ZrIrSb (F-43m): theory against experiment

### Lattice thermal conductivity at 300 K
| source | value | notes |
|---|---|---|
| Boltzmann equation in PET-MAD, on a structure that the potential relaxed and DFT didn't, by the Boltzmann equation in a learned potential | 14.64 W/(m K) | calculated |
| Boltzmann equation in PET-OMAD, on a structure that the potential relaxed and DFT didn't, by the Boltzmann equation in a learned potential | 14.73 W/(m K) | calculated |
| expt. | 9.3 W/(m K) | thermal conductivity, polycrystal, 97% dense, 300 K, laser flash |
| expt. | 9.5 W/(m K) | thermal conductivity, polycrystal, 97% dense, 300 K, laser flash |